Within HSE06+D3, rhombohedral Cs₈TaNbAs₂S₆ (R3) is found to have a mean atomic volume of 36.8 A^3/atom. Within DFT-r2SCAN, KAu4In6 (P-6m2) is found to have a mean atomic volume of 23.3 A^3/atom. Experiment gives KAu4In6 (P-6m2) a volume of 22.70 Å³/atom (293 K, diffraction). Within r²SCAN+U, monoclinic Mo₃O₈ (P2₁) is found to have a mean atomic volume of 16.1 A^3/atom. SrCa3Cu4N4 (Imm2) was studied in DFT-r2SCAN, where its mean atomic volume equals 16.7 A^3/atom. triclinic MnBeZn₁₄Ge₁₆As₂₄P₈ (P1) was studied in DFT-r2SCAN, where its mean atomic volume equals 21.7 A^3/atom. PbY2ThTe6 (C2/m) was studied in r²SCAN+rVV10, where its mean atomic volume equals 36.4 A^3/atom. orthorhombic Y₁₁Ga₂₀TiO₄₈ (F222) was studied in DFT-PBEsol, where its mean atomic volume equals 11.4 A^3/atom. HfSeS (F-43m) was studied in r²SCAN+rVV10, where its mean atomic volume equals 24.1 A^3/atom. Within DFT-HSE06, triclinic NaTi₇V₇O₂₄(SO₄) (P1) is found to have a mean atomic volume of 12.2 A^3/atom. BiNb7Mo4O32 (P1) was studied in DFT-HSE06, where its mean atomic volume equals 14.0 A^3/atom. hexagonal CaAl₂As₂ (P6₃/mmc) was studied in r²SCAN+rVV10, where its mean atomic volume equals 23.0 A^3/atom. Within DFT-HSE06, double perovskite Sr₂CaWO₆ (P2₁/c) is found to have a mean atomic volume of 13.8 A^3/atom. As measured, it has a volume of 13.84 Å³/atom (293 K, diffraction).